formula	space group	system	experimental value	method	volume per atom [Å3/atom]
CoW₂B₂	Immm, orthorhombic	-	volume = 10.26 Å³/atom (diffraction)	DFT-r2SCAN	10
Ba₃Tb₆O₁₃	P2₁/m, monoclinic	no spin	-	DFT-r2SCAN	16